W5Ag (Cmmm), +2% biaxial strain in the (001) plane by hybrid DFT (HSE06) -> calculated bandgap 0.00 eV
CsTaOI3Br (P1) by RS-DDH+SOC -> calculated bandgap 2.04 eV
HgGa2Se2Te2 (C2) by hybrid DFT (HSE06) -> calculated bandgap 1.45 eV
La4Pt2SiGe5 (Fmm2) by hybrid DFT (HSE06) -> calculated bandgap 0.00 eV
Ca2Pb3O8 (C2/m) by hybrid DFT (HSE06) -> calculated bandgap 2.55 eV
KLaSn2O6 (Imm2) by DFT (r2SCAN) -> calculated bandgap 2.45 eV
NaAuS2 (P4/mbm) by hybrid DFT (HSE06) -> calculated bandgap 1.61 eV
CuPS3 (P42/mnm) by DD-RSH-CAM -> calculated bandgap 2.72 eV [experimental value: band gap 2.2 eV (298 K, UV-vis diffuse reflectance)]
MgCu2GeSe4 (I-42m), -1.5% uniaxial strain along [001] by evGW0@r2SCAN -> calculated bandgap 0.97 eV
Hg2Pb2TeSe3 (Fmm2) by HISS+SOC -> calculated bandgap 0.69 eV
BaInBO3F2 (P63/m) by r2SCAN+D4 -> calculated bandgap 4.44 eV
BeZn4Se2Te3 (Cm), at 3 GPa by hybrid DFT (HSE06) -> calculated bandgap 2.27 eV